1. RbTi2(PO4)3 (R-3c): PBEsol isotropic shear modulus 58.4 GPa, isotropic Young's modulus 151 GPa, isotropic Poisson's ratio 0.292, elastic constant C11 169 GPa, elastic constant C12 69.7 GPa, elastic constant C13 104 GPa
2. monoclinic copper germanium sulfide: BEEF-vdW isotropic shear modulus 30.9 GPa, isotropic Young's modulus 79.7 GPa, isotropic Poisson's ratio 0.292, elastic constant C11 117 GPa, elastic constant C12 42.4 GPa, elastic constant C13 35.1 GPa
3. alpha-spodumene (LiAlSi2O6): rVV10 isotropic shear modulus 76.2 GPa, isotropic Young's modulus 193 GPa, isotropic Poisson's ratio 0.265, elastic constant C11 212 GPa, elastic constant C12 88.7 GPa, elastic constant C13 103 GPa; vs experiment: shear modulus = 72 GPa (spodumene, single crystal, 298 K, isotropic average), Poisson's ratio = 0.26 (spodumene, isotropic Voigt-Reuss-Hill average from single-crystal elastic constants); LiAlSi2O6 (keatite type, P41212): Young's modulus = 118 GPa (ceramic)
4. cubic diamond (carbon): vdW-DF2 isotropic shear modulus 498 GPa, isotropic Young's modulus 1056 GPa, isotropic Poisson's ratio 0.0606, elastic constant C11 1018 GPa, elastic constant C12 91.8 GPa, elastic constant C13 91.8 GPa; vs experiment: shear modulus = 533.4 GPa (diamond, isotropic average), Young's modulus = 1200 GPa (diamond, 298 K), Poisson's ratio = 0.07 (diamond, 298 K), C11 = 1100 GPa (diamond, single crystal, adiabatic), C12 = 125 GPa (diamond, single crystal, 298 K, adiabatic)
5. brownmillerite-type Sr2Co2O5 (Ima2): r²SCAN+rVV10 isotropic shear modulus 48.7 GPa, isotropic Young's modulus 128 GPa, isotropic Poisson's ratio 0.313, elastic constant C11 161 GPa, elastic constant C12 95.3 GPa, elastic constant C13 78.6 GPa
6. rock salt cesium hydride: rev-vdW-DF2 isotropic shear modulus 7.35 GPa, isotropic Young's modulus 17.7 GPa, isotropic Poisson's ratio 0.207, elastic constant C11 27.0 GPa, elastic constant C12 1.7 GPa, elastic constant C13 1.7 GPa
7. cerium rhodium arsenide CeRhAs (Pnma): PBE+D3 isotropic shear modulus 43.0 GPa, isotropic Young's modulus 115 GPa, isotropic Poisson's ratio 0.334, elastic constant C11 103 GPa, elastic constant C12 75.9 GPa, elastic constant C13 100 GPa
8. chromium aluminum carbide MAX phase: AM05 isotropic shear modulus 148 GPa, isotropic Young's modulus 358 GPa, isotropic Poisson's ratio 0.209, elastic constant C11 401 GPa, elastic constant C12 91.4 GPa, elastic constant C13 118 GPa; vs experiment: shear modulus = 116 GPa (sample of density 5.1 g/cm3), Young's modulus = 288 GPa (sample of density 5.1 g/cm3), Poisson's ratio = 0.2
9. Zr2InC MAX phase (P63/mmc): PBE+D3 isotropic shear modulus 89.6 GPa, isotropic Young's modulus 218 GPa, isotropic Poisson's ratio 0.217, elastic constant C11 264 GPa, elastic constant C12 66.5 GPa, elastic constant C13 64.8 GPa
10. alpha-quartz-type gallium arsenate (P3_121): MS2 isotropic shear modulus 23.3 GPa, isotropic Young's modulus 57.6 GPa, isotropic Poisson's ratio 0.234, elastic constant C11 54.8 GPa, elastic constant C12 18.1 GPa, elastic constant C13 23.5 GPa; vs experiment: C11 = 59.3 GPa (by Brillouin spectroscopy, on a single crystal), C12 = 21.1 GPa (single crystal, Brillouin spectroscopy)
11. rock salt potassium chloride: vdW-DF-cx isotropic shear modulus 9.72 GPa, isotropic Young's modulus 24.5 GPa, isotropic Poisson's ratio 0.259, elastic constant C11 42.2 GPa, elastic constant C12 4.3 GPa, elastic constant C13 4.3 GPa; vs experiment: shear modulus = 10 GPa, Young's modulus = 25 GPa (cubic, 293 K, polycrystalline average calculated from single-crystal elastic data), Poisson's ratio = 0.27 (sylvite), C11 = 40.5 GPa (B1, single crystal, 298 K, adiabatic), C12 = 6.9 GPa (cubic, single crystal, 298 K, adiabatic)
12. B1 lanthanum monotelluride: B3LYP isotropic shear modulus 19.7 GPa, isotropic Young's modulus 52.7 GPa, isotropic Poisson's ratio 0.336, elastic constant C11 127 GPa, elastic constant C12 16.5 GPa, elastic constant C13 16.5 GPa